DFT results

crystal & symmetry & system & functional & remark & result & measured \\
\hline
VSn₂Se₆ & No. 148 & - & r2SCAN & not the ground state; doubtful: it includes the strain energy of another functional's geometry & E_f -0.47 eV/atom & - \\
NiCuAl & No. 63 & - & r2SCAN & - & E_f -0.42 eV/atom & - \\
α′-Ag₃In & No. 221 & - & HSE06 & - & average DOS within approximately ±0.2 eV of the Fermi level 0.250 states/eV per atom; ⟨vF⟩ 14.61 10⁵ m/s & - \\
TaTiSi₂ & - & thin film exposing the (11-20) face, approximately 7 Å thick, {110} in cubic notation, with germanium replacing the outermost silicon & PBEsol & - & total magnetic moment per atom 0.05 μ_B/atom & - \\
LaRhSi & P213 & (001) surface, 12.7 Å film & PBEsol & - & work function φ 3.28 eV & - \\
Y3ScO6 & R-3 & Hf substituting for Y, 1 in 12 & PBEsol & - & total magnetization of the cell 1 μB; maximum atom-resolved spin moment 0.149 μB & - \\
CaPt₃B & No. 187 & gallium-on-boron substitution, sublattice concentration 1/6 & vdW-DF3-opt2 & - & average DOS within approximately ±0.4 eV of the Fermi level 0.256 states/eV per atom & - \\
WAlO₄ (110) surface & No. 12 & 9.7 Å thick film & HSE06 & - & calculated minimum direct energy gap 2.243 eV & - \\
Th3P4-type Pa₃As₄ & - & bismuth-on-arsenic substitution, sublattice concentration 1/16 & PBEsol & - & average DOS within approximately ±0.4 eV of the Fermi level 1.664 states/eV per atom & - \\
Sc₅RuAu₄ (101) surface & No. 123 & 12.9 Å thick film & HSE06 & - & calculated energy band gap 0.00 eV & - \\
Ga2SeTe2 & Cm & - & HSE06 & - & calculated largest Eg near the Fermi energy 1.954 eV; calculated HOMO-LUMO gap 1.954 eV & Ga2SeTe2 (defect zincblende, vacancies without long-range order, F-43m): band gap 1.27 eV (optical transmission and reflectance) \\
TaMoIr₂Co₄ & No. 38 & chromium-on-molybdenum substitution, sublattice concentration 1/4 & PBEsol & - & average DOS within approximately ±0.4 eV of the Fermi level 0.848 states/eV per atom; spin polarisation of the electronic states near the Fermi level -1.36 %; total magnetization of the cell 2.449 μB; maximum atom-resolved spin moment 0.323 μB & - \\
CoNi₂Sn₄ & No. 12 & - & PBEsol+DMFT & - & calculated energy band gap 0.00 eV & - \\
Rb₂CaZn₂SeS₃ & No. 8 & - & r2SCAN+D4 & - & calculated energy band gap 2.86 eV & - \\
In5AlAs3Sb3 & Amm2 & neutral Al-on-Sb antisite (6-fold site), 24-atom cell & LDA & - & average DOS within approximately ±0.4 eV of the Fermi level 0.404 states/eV per atom & - \\
LaZnAsN & No. 186 & - & PBEsol & - & V/N 19.8 Å³/atom & - \\
TiAuZn₂ (110) surface & No. 216 & 4.4 Å thick film & r2SCAN & - & average DOS within approximately ±0.2 eV of the Fermi level 0.922 states/eV per atom & - \\
SrZnOTe (11-20) surface & No. 186 & 4.2 Å thick film & HSE06 & - & ionization potential (IP) 5.56 eV & - \\
La6Te3SeS2 & C2/m & (010) surface, 6.4 Å film & PBEsol & - & work function φ 2.60 eV & - \\
AlGeTe3 & - & sheet & LDA & - & work function φ 5.22 eV & - \\
Li₆Sn₂SiF₁₈ & No. 143 & - & r2SCAN+D3(BJ) & - & E_f -3.12 eV/atom & - \\
Ca2BiF & P21/c & (001) surface, 6.9 Å film & r2SCAN & - & ionization potential (IP) 3.51 eV & - \\
bismuth monobromide & No. 2 & tin-on-bismuth substitution (site 3 of 4), sublattice concentration 1/16 & LDA & doubtful: it includes the strain energy of another functional's geometry & substitutional energy 0.85 eV & - \\
Pt2Cu3 & C2/m & Co substituting for Pt, 1 in 12 & HSE06 & doubtful: it includes the strain energy of another functional's geometry & substitutional energy -0.12 eV & - \\